Simulation summary

DFT-PBE run on intermetallic CoAgCu2 in #191 finished: DOS within ~0.4 eV of EF = 0.810 states/eV per atom, degree of spin polarisation around EF = -63.29 %, maximum local spin moment = 1.705 Bohr magnetons
DFT (LDA) run on intermetallic ZnZr2 in #139 finished: DOS within ~0.2 eV of EF = 1.140 states/eV per atom, ⟨vF⟩ = 3.018 10⁵ m/s
DFT-PBE run on SnGe in P63mc finished: bulk modulus = 47 GPa
r2SCAN+D3(BJ) run on tin platinum selenide SnPtSe4 in #164 finished: volume = 23.7 Å3/atom
DFT (LDA) run on magnesium zinc oxide MgZn2O3 in #36, applied [010]–[100] shear of +4.5% finished: me* = 0.25 m0
revTPSS run on MoP (molybdenum monophosphide) in #225 finished: DOS within ~0.2 eV of EF = 1.177 states/eV per atom, ⟨vF⟩ = 3.964 10⁵ m/s
DFT (LDA) run on SnSi2 in I-4m2 finished: calculated bandgap = 0.15 eV
PET-OMAD-S (machine-learned potential) run on ilmenite-type LN finished: volume = 11.0 Å3/atom; vs measured: volume 11.26 Å³/atom (diffraction)